At the r²SCAN level, cubic AlCoRu₆ (space group Pm3̄) shows a crystal density of 10.49 g/cm3, a mean nearest-neighbour distance of 2.451 Å, a unit-cell parameter a of 4.785 Å and an average nearest-neighbor distance at the 12-coordinate Al site of 2.679 Å.
At the HSE06 level, trigonal Cd₂SeTe (space group P3m1) (+1% equibiaxial strain in (112̄0)) shows a unit-cell parameter a of 4.515 Å, a lattice constant c of 29.68 Å, a crystal density of 5.523 g/cm3, a mean nearest-neighbour distance of 2.724 Å, a minimum first-shell distance around Se of 2.675 Å and a maximum first-shell Se–neighbour separation r_max of 2.727 Å.
At the EAM (force field) level, monoclinic Ni₃Pt₃Co₂ (space group Pm) shows a bulk elastic modulus of 204 GPa.
At the PET-OMat-S (machine-learned potential) level, tetragonal Al₄NiRhRu₂ (space group P4mm) shows a formation enthalpy of -0.77 eV atom⁻¹.
According to HSE06, Heusler SnCuNi₂ (under uniaxial strain of +1% in the [110] direction) has an average volume per atom of 13.0 A^3/atom. Experiment gives unstrained SnCuNi2 (Fm-3m) a volume of 13.05 Å³/atom (diffraction).
According to rVV10, monoclinic PbHf₃In₄Te₄ (space group Pm) has a calculated energy band gap of 0.00 eV.
At the PBEsol level, orthorhombic Cr₄Ba₂As₄N (space group Pmmm) (NM calculation) shows an average volume per atom of 18.3 A^3/atom.
According to SevenNet-0 (machine-learned potential), RbLi3Ga4H4 (space group Pm) (remark: doubtful: it relaxed to a cell whose proportions differ from the given one's by over 8%) has an average volume per atom of 18.9 A^3/atom.